Simulation summary

Q: What does DFT-HSE06 give for an isolated sheet of HfZrTaS6 (+1.2% biaxial strain in its plane) (remark: doubtful)?
A: The work function is 5.2 eV.

Task: estimate the DFT-r2SCAN result for tetragonal Ba2PtO2F2 in I4/mmm, tetragonal (-3.6% biaxial strain in the (110) plane).
Answer: lattice parameter along the a axis 4.139 Å, c lattice constant 13.64 Å, density 7.686 g/cm³, mean distance to the closest neighbouring atom 2.365 Å, shortest Ba nearest-neighbour distance 2.587 Å and distance from Ba to its farthest first-shell neighbor 2.782 Å

Q: What does mBJ give for cubic Cs2LiLuI6 in Fm-3m, cubic?
A: The calculated minimum direct band gap is 4.206 eV.

Task: estimate the PET-OMAD-S (machine-learned potential) result for tetragonal CuSnSb2 in I-42d, tetragonal.
Answer: formation energy per atom 0.1 eV per atom

Q: What does sX-LDA give for CaPdAs in P-6m2?
A: The electronic density of states near the Fermi level (within about 0.2 eV) is 0.358 states/eV per atom and the avg. Fermi velocity vF is 7.785 10⁵ m/s.

Q: What does DFT-r2SCAN give for trigonal NiAuAgIn2 in P3m1, trigonal (-3% uniaxial strain along [11-20])?
A: The electronic density of states near the Fermi level (within about 0.2 eV) is 0.450 states/eV per atom, the energy difference ΔE with respect to the unstrained lattice is 1.231 meV atom⁻¹ and the longitudinal stress in uniaxial tension (+) or compression (−) is -0.475 GPa.

Task: estimate the DFT-PBEsol result for CsPbInBr5Cl in P1 (remark: doubtful).
Answer: cell volume per atom 40 Å³ per atom

Q: What does RPA@r2SCAN give for orthorhombic V2CoAl in Immm, orthorhombic?
A: The formation energy per atom is -0.3 eV per atom.

Q: What does DFT-r2SCAN give for Cu3Au-type Ni3In (+1.8% shear strain between [110] and [001])?
A: The calculated band-gap energy is 0.0 eV.
Experimentally, unstrained Ni3In (P63/mmc) has a band gap of 0 eV (a metal, no gap).

Q: What does r2SCAN+D3(BJ) give for p-chloranil (C6Cl4O2) (at 3 GPa)?
A: The cell volume per atom is 14 Å³ per atom.
As measured, C6Cl4O2 (P21/c) at ambient pressure has a volume of 16.71 Å³/atom (123 K, diffraction).

Q: What does r2SCAN+rVV10 give for monoclinic C5H13O3P in P2_1/c, monoclinic (at 1 GPa)?
A: The calculated minimum direct band gap is 5.685 eV.

Q: What does DFT-PBEsol give for tetragonal BaAlTe2F in P4/mmm, tetragonal?
A: The elastic constant C33 is 96.53 GPa, the elastic constant C44 is 33.93 GPa, the Poisson's ratio (Voigt–Reuss–Hill average) is 0.242, the polycrystalline longitudinal elastic wave velocity vl is 4.112 km s⁻¹, the transverse elastic wave velocity in the polycrystal is 2.397 km s⁻¹ and the θD^el is 269.3 K.

Task: estimate the DFT-r2SCAN result for trigonal ordered Hf0.25Zr0.75P in P-3m1, trigonal.
Answer: electronic density of states near the Fermi level (within about 0.4 eV) 0.297 states/eV per atom

Q: What does r2SCAN+D3(BJ) give for hexagonal zirconium disulphide in P6_3mc, hexagonal (+0.5% biaxial strain in the (0001) plane)?
A: The cell volume per atom is 23 Å³ per atom.

Task: estimate the DFT-r2SCAN result for monoclinic Cu2HgSnSeS2Te in Cm, monoclinic.
Answer: density 6.136 g/cm³, mean distance to the closest neighbouring atom 2.424 Å, lattice parameter along the a axis 8.235 Å, b lattice parameter 8.220 Å, c lattice constant 7.025 Å and lattice angle β of the conventional cell 125.3 deg

Task: estimate the WC result for trigonal PdNi2Cu2In in P3m1, trigonal.
Answer: calculated band-gap energy 0.0 eV